Computed values

Q: What does LDA give for Fe6ZnGe (P4/mmm) (+1.6% biaxial strain in the (001) plane)?
A: The calculated band gap is 0.00 eV.

Task: estimate the GW (G0W0 from HSE06) result for BaMoSe4 (No. 88).
Answer: calculated band gap 1.78 eV

Task: estimate the r2SCAN result for Ag2Al8RhTi (No. 89).
Answer: density 4.728 g/cm³, mean distance to the nearest neighbour 2.601 Å, lattice constant a 6.273 Å, lattice constant c 5.197 Å and mean distance from the Ag site to its 10 nearest neighbours 2.726 Å

Q: What does GAM give for As4NbTa (No. 8) (ε_[001] = -1.5%, uniaxial)?
A: The lowest optical phonon at the zone centre (negative if imaginary) is 117.9 cm⁻¹.

Task: estimate the r2SCAN result for AlIn2 (No. 123).
Answer: resistivity times mean free path, ρλ (along c) 7.864 10⁻¹⁶ Ω m²

Task: estimate the HISS result for AsBeNa (No. 187).
Answer: calculated band gap 1.27 eV

Q: What does HSE06 give for AgAuRb2Te2 (No. 187) (fixed K2AgAuTe2 cell) (remark: doubtful)?
A: The calculated smallest direct gap is 0.200 eV.

Task: estimate the rVV10 result for WMo3S8 (P-6m2) (+1.12% shear strain between [1-100] and [0001]) (remark: without LO-TO splitting).
Answer: top optical phonon 446 cm⁻¹

Task: estimate the HSE06 result for TaCo2Al (Fm-3m) (remark: without LO-TO splitting).
Answer: top optical phonon 317 cm⁻¹

Task: estimate the HSE06 result for VGeP (I4mm) (remark: without LO-TO splitting).
Answer: top optical phonon 357 cm⁻¹

Task: estimate the HSE06 result for Li2AuGa (F-43m).
Answer: calculated band gap 0.00 eV

Q: What does LDA give for AuBa2P (No. 166) (remark: doubtful: it includes the strain energy of another functional's geometry)?
A: The energy of formation is -0.78 eV per atom.

Q: What does PBEsol give for CHf2S (No. 166)?
A: The resistivity times mean free path, ρλ (mean over directions) is 19.66 10⁻¹⁶ Ω m², the resistivity times mean free path, ρλ (in the basal plane) is 14.59 10⁻¹⁶ Ω m², the energy relative to the P63/mmc structure is 101.3 meV/atom, the Poisson's ratio (Hill average) is 0.248, the longitudinal speed of sound in a polycrystal is 5.322 km/s and the transverse speed of sound in a polycrystal is 3.082 km/s.

Q: What does PET-OMat-S (machine-learned potential) give for Cd2MgTe3 (No. 164)?
A: The volume is 28.2 Å³ per atom.

Task: estimate the TASK result for HfTi2SnC4 (P3m1) (remark: doubtful).
Answer: mean electron mass 0.90 electron masses

Task: estimate the HSE03 result for Nb4Rh4SbSn3 (No. 215) (ε_biax = +0.5% in the (111) plane).
Answer: volume 19.4 Å³ per atom

Q: What does HSE06 give for InN3Sc2 (No. 71) (ε_[100] = +2%, uniaxial)?
A: The calculated band gap is 2.26 eV.

Task: estimate the SCAN0 result for Br2Cl4Rb2Ti (No. 139) (ε_biax = +0.8% in the (001) plane).
Answer: volume 29.1 Å³ per atom

Task: estimate the GAM result for Ag2PbTe4Zn (No. 82).
Answer: energy of formation -0.12 eV per atom

Task: estimate the vdW-DF-cx result for hcp barium.
Answer: density of states within about 0.2 eV of the Fermi level 1.285 states/eV per atom and mean Fermi velocity 2.835 10⁵ m/s

Q: What does MS0 give for MgCdHg4Te6 (P3m1) (remark: doubtful: it includes the strain energy of another functional's geometry)?
A: The energy of formation is -0.40 eV per atom.

Q: What does PET-OMat-S (machine-learned potential) give for Hf2PdSi2 (No. 71)?
A: The shear modulus (Hill average) is 83.66 GPa, the Young's modulus (Hill average) is 212.2 GPa, the Poisson's ratio (Hill average) is 0.268, the longitudinal speed of sound in a polycrystal is 5.059 km/s, the transverse speed of sound in a polycrystal is 2.846 km/s and the elastic Debye temperature is 368.8 K.

Q: What does QSGW give for Al4As3Bi (No. 215) (fixed Ga4As3Bi cell)?
A: The calculated smallest direct gap is 1.150 eV.

Q: What does LDA give for Al2AsBi (No. 122)?
A: The volume is 26.2 Å³ per atom.

Task: estimate the r2SCAN+D3(BJ) result for BiOS2Sb (No. 129).
Answer: calculated band gap 0.41 eV

Task: estimate the HSE06 result for N4Ti4Zr (No. 87).
Answer: density of states within about 0.2 eV of the Fermi level 0.376 states/eV per atom

Task: estimate the PBEsol result for Zn2Sn2PAs3 (C2).
Answer: shear modulus (Hill average) 34.38 GPa, Young's modulus (Hill average) 87.39 GPa, highest zone-centre vibration of the computed cell 320.6 cm⁻¹, Poisson's ratio (Hill average) 0.271, longitudinal speed of sound in a polycrystal 4.529 km/s and transverse speed of sound in a polycrystal 2.539 km/s

Task: estimate the r2SCAN+D3(BJ) result for D022 Pt3V (No. 139) (ε_[110] = -0.75%, uniaxial).
Answer: volume 14.5 Å³ per atom
When unstrained Pt3V (I4/mmm) is measured, the volume is 14.36 Å³/atom (diffraction).

Task: estimate the PBEsol result for Mg4O5Zn (No. 139) (at a pressure of 12 GPa).
Answer: volume 8.8 Å³ per atom

Q: What does PBEsol give for C4Nb2TaW (No. 8)?
A: The volume is 11.1 Å³ per atom.

Task: estimate the PBEsol result for ScNi (Pm-3m).
Answer: resistivity at 300 K 8.3 μΩ cm

Q: What does EAM (force field) give for PdPt3 (No. 139)?
A: The lowest optical phonon at the zone centre (negative if imaginary) is 105.9 cm⁻¹.